DFT results

Sr2ZnO2Cl2 (I4/mmm); hybrid DFT (HSE06); calculated bandgap: 3.36 eV [experimental value: band gap 3.66 eV (powder, 295 K, diffuse reflectance)]
As2O3 (arsenic trioxide) (Pna2_1); DFT (r2SCAN); magnetization M: 0.00 μB/atom